Measurements on NiWO4 (P2/c) find a formation enthalpy of -1130 kJ/mol (298 K, Kubaschewski's thermochemical tables). According to hybrid DFT (HSE06), wolframite nickel tungstate has a formation energy of -1.96 eV/atom.

Experiment gives Sn (Fd-3m) a = 6.48 Å (α). At the rev-vdW-DF2 level, alpha-tin shows a lattice constant a of 6.606 Å.

Measurements on K2CuGa3Se6 (C2/c) find a volume of 26.18 Å³/atom (293 K, diffraction). According to AM05, K₂CuGa₃Se₆ (space group C2/c) has a volume of 26.4 Å³/atom.

In experiments on Ca3ZrSi2O9 (P21/c), the static permittivity is 10.6 (cuspidine, ceramic, microwave frequency). According to r2SCAN+rVV10, baghdadite (Ca₃ZrSi₂O₉) has a static dielectric constant of 11.4.